hexagonal Al₂Th (P6/mmm, hexagonal), (112̄0) face, 6.6 Å slab by r2SCAN+rVV10 => work function 4.17 eV
rhombohedral SnPbSTe (R3m, rhombohedral), (112̄0) face, 4.4 Å slab by PET-OMat-S (machine-learned potential) => surface energy per unit area 0.13 J/m^2
tetragonal ZnMgTe₂ (P4̄m2, tetragonal), gold replacing zinc, site fraction 1/8 by DFT-PBEsol (remark: doubtful: the moment doesn't fit the electron count, so bands are partly filled on this k-mesh) => total spin moment ms of the cell 0.622 Bohr magnetons, maximum site-projected spin moment 0.077 Bohr magnetons
rhombohedral Al₂SeS (R3m, rhombohedral), 2D sheet, layer count 1 by PBE+D3(BJ) => cleavage energy 0.28 J/m^2
monoclinic In₂GaLi₃O₆ (C2/m, monoclinic) by MACE-MPA-0 (machine-learned potential) => volume 10.6 A^3/atom
cubic In (Im3̄m, cubic), (110) face, 13.1 Å slab by PW91 (remark: doubtful) => near-Fermi-level density of states (DOS, window half-width ≈ 0.2 eV) 0.538 states/eV per atom
tetragonal NiAgSrAs₂ (I4̄m2, tetragonal), (100) face, 8.5 Å slab by DFT-PBE (remark: doubtful: it includes the strain energy of another functional's geometry) => surface energy per unit area 0.59 J/m^2
monoclinic NbAsBr (Cm, monoclinic) by MACE-MPA-0 (machine-learned potential) (remark: doubtful: it relaxed to a cell whose proportions differ from the given one's by over 8%) => B0 34 GPa
tetragonal Be₂CaGe₂ (P4/nmm, tetragonal) by DFT (LDA) (remark: doubtful: it includes the strain energy of another functional's geometry) => ΔEf -0.35 eV/atom
hexagonal Sc₂Sr₂CAs₂ (P6̄m2, hexagonal), neutral vacancy on the scandium sublattice (3-fold site), simulation box of 28 atoms by DFT-PBEsol (remark: doubtful: the cell, or its vacuum, may be too small for this result) => near-Fermi-level density of states (DOS, window half-width ≈ 0.4 eV) 0.516 states/eV per atom
hexagonal SnSi (P6₃mc, hexagonal) by DFT-PBEsol => ΔEf 0.15 eV/atom
tetragonal Ni₂CoS₄ (I4₁/amd, tetragonal) by DFT-r2SCAN => near-Fermi-level density of states (DOS, window half-width ≈ 0.4 eV) 0.451 states/eV per atom
W₂NbTaS₈, 2D sheet by DFT-PBE => work function 5.85 eV
beta-AlNaO₂, (010) face, 10.6 Å slab by HSE06@PBE => VBM depth below vacuum 7.00 eV
GaAlSb2 (P3m1), (11-20) surface, 6.5 Å film by DFT-PBEsol => electron affinity χ 4.61 eV
CaZrSi2 (Amm2) by MACE-MPA-0 (machine-learned potential) => lowest optical-branch frequency at the BZ center (negative for an imaginary mode) 148.0 cm⁻¹
monoclinic Ag₄KCsCl₄IBr (Pm, monoclinic) by DFT-PBEsol (remark: doubtful: the cell and its end members may not have kept one structure) => ΔE_mix vs. Pm Cs₂Ag₄Cl₄IBr and Pm K₂Ag₄Cl₄IBr 2.809 meV/atom
ScNbC2 (R-3m), (11-20) surface, 7.9 Å film by PET-MAD-S 1.6 (machine-learned potential) => surface energy per unit area 3.13 J/m^2
rock-salt ZrN (Fm3̄m, cubic) by DFT-r2SCAN => near-Fermi-level density of states (DOS, window half-width ≈ 0.2 eV) 0.322 states/eV per atom, mean carrier speed at the Fermi energy 10.51 10⁵ m/s
TaMoSe2Te2 (P3m1), Bi substituting for Mo, 1 in 4 by rev-vdW-DF2 => lattice constant a 3.575 angstrom, cell parameter along the c axis 13.40 angstrom, mean distance between the dopant and its 6 nearest neighbours 2.950 angstrom, relative variation of the volume per atom 4.120 %
hexagonal Sn₂CuAu (P6̄m2, hexagonal), (112̄0) face, 6.3 Å slab by DFT-PBEsol => work function 4.33 eV
BAs (I-4m2), neutral O interstitial, under -0.8% of biaxial strain in the (001) plane, 32-atom cell by DFT-PBE => largest displacement magnitude among host-lattice atoms 0.502 angstrom
CaF2-type Al₂Pt by revPBE => ΔEf -0.85 eV/atom; vs experimental value: formation enthalpy -252 kJ/mol, or -0.8706 eV/atom (quoted from the de Boer and Pretorius compilations)
delafossite CuInO2 (R-3m), (11-20) surface, 10.1 Å film by DFT-HSE06 => electron affinity χ 3.88 eV